First-principles data

β-MoB in Cmcm, #63 by MACE-MPA-0 (machine-learned potential) -> formation energy -0.5 eV/atom [experimental value: MoB (I41/amd): formation enthalpy -103.9 kJ/mol, or -0.5384 eV/atom (powder, 298 K)]
TiMo$_2$ in Fmmm, #69, (010)-oriented surface, 6.9 Å slab by PET-OMAD-S (machine-learned potential) -> surface energy 2.6 J/m2
ordered W$_{0.5}$Mo$_{0.5}$ in Cmmm, #65, (100)-oriented surface, 9.4 Å slab by DFT-PBE (remark: doubtful: it includes the strain energy of another functional's geometry) -> surface energy 3.6 J/m2
gamma-GaSe, neutral gallium on the selenium site (site 2 of 2), 28-atom supercell by PBE+D3(BJ) -> mean outward shift of the defect site's first shell of neighbours 0.116 Å, largest shift of a host atom 0.163 Å